Simulation summary

compound & space group & system & functional & remark & result & observed \\
\hline
ScBe2C2 & P-3m1 & - & optB86b-vdW & - & net magnetic moment μ 0.00 μB/atom & - \\
MgNi2O4 & P4122 & - & r2SCAN+U & - & net magnetic moment μ 0.29 μB/atom & - \\
CaAu2 & Fd-3m & - & DFT-r2SCAN & - & atomic volume 21.2 Å³/atom & CaAu2 (Imma): volume = 21.88 Å³/atom (diffraction) \\
RbMnZrF7 & C2/m & - & r2SCAN+U+rVV10 & - & E_f -3.59 eV per atom & - \\
rock-salt indium(III) arsenide & - & - & r2SCAN with the coupling to phonons & - & linear specific heat coefficient γel (r2SCAN, incl. any SOC correction) 5.62 mJ/(mol K²) & - \\
MgGeSb2 & I-42d & - & DFT-r2SCAN & - & B0 45 GPa & - \\
KAlV3O8 & Cm & - & r2SCAN+U & the magnetic order is undecided & net magnetic moment μ 0.23 μB/atom & - \\
strontia (SrO) & P63/mmc & - & r2SCAN+rVV10 & - & density 5.06 g cm⁻³; energy above the convex hull of competing phases 40 meV atom⁻¹; cohesive energy of the solid 5.40 eV per atom & SrO (Fm-3m): cohesive energy = 5.193 eV per atom (heats of formation); SrO (rock salt, Fm-3m): density = 4.99 g/cm³ (300 K, X-ray density) \\
InGeTe2 & R-3m & - & r2SCAN+rVV10 & - & density 6.60 g cm⁻³; energy above the convex hull of competing phases 91 meV atom⁻¹; cohesive energy of the solid 3.12 eV per atom; DOS at the Fermi level 0.38 per eV per atom & - \\
InSn3GeTe5 & Cm & - & r2SCAN+rVV10 & - & net magnetic moment μ 0.00 μB/atom & - \\
Mo2SiTeSe5 & P2 & - & an independent-particle absorption spectrum (r2SCAN+rVV10, shifted to HSE06's gap) & - & calculated energy of the absorption threshold above the fundamental gap 0.00 eV; birefringence at 589 nm 1.059; real part of the complex refractive index at 589 nm 3.51 & - \\
BaMgSi & P4/nmm & - & rev-vdW-DF2 & - & net magnetic moment μ 0.00 μB/atom & - \\
Ca4RuSi & P4/nmm & wavelength: 633, thickness: 10 & DFT-PBEsol & - & mean absorption cross section per unit volume of a small sphere in water at wavelengths from 400 to 700 nm 43.6 μm² per μm³; mean absorption cross section per unit volume of a small sphere in water at wavelengths from 700 to 1350 nm 10.9 μm² per μm³; average interband ε2 from 800 to 2500 nm 22.3 & - \\
K3BaCoHf4O12 & P3m1 & - & r2SCAN+rVV10 & - & net magnetic moment μ 0.00 μB/atom & - \\
Cs4CdTe3 & P42/mnm & - & DFT-HSE06 & - & calculated lowest direct bandgap 2.35 eV & - \\
Hf2TiO6 & Pbcn & - & DFT-r2SCAN & - & atomic volume 11.4 Å³/atom & - \\
HfSi2As2S2 & P-3m1 & temperature: 300 & Boltzmann equation in the hybrid HSE06+D3 & - & HSE06-BTE ⟨κl⟩ at 300 K 25.81 W m-1 K-1; lattice thermal conductivity along the least conductive direction at 300 K (BTE, HSE06) 2.10 W m-1 K-1; max/min LTC anisotropy at 300 K (DFT-HSE06 + BTE) 17.93; avg. phonon linewidth/frequency (300 K, BTE, HSE06) 1.08 %; relative weight of the Wigner coherence term in κ_lat at 300 K (BTE with the HSE06 hybrid functional) 0.25 % & - \\
LuSc7O4 & R3m & - & DFT-r2SCAN & - & shear modulus G 31 GPa; Young's modulus 85 GPa & - \\
Be7B3 & Im-3m & - & DFT-r2SCAN & - & calculated band gap 0.00 eV & - \\
MgAs2O6 & P-31m & - & a fit to the RPA's screening (on r2SCAN's bands) & - & screening wave vector 1.49 Å⁻¹ & - \\
Cs2LiCu5Se6 & P42/nnm & - & DFT-r2SCAN & - & smallest unscreened plasma frequency for any polarisation direction 2.02 eV; ωp (maximum over directions) 2.06 eV; unscreened plasma frequency along a 2.06 eV; plasma frequency ωp along b 2.06 eV; plasma frequency ωp along c 2.02 eV; rms electron velocity at the Fermi level 2.31 10⁵ m/s & - \\
MgSn4Se5 & I4/m & - & r2SCAN+rVV10 & - & E_f -0.62 eV per atom & - \\
o-MoRuP & - & - & DFT-r2SCAN & - & E_f -0.56 eV per atom & - \\
NaCuF4 & I4/mcm & - & DFT-r2SCAN & - & net magnetic moment μ 0.00 μB/atom & - \\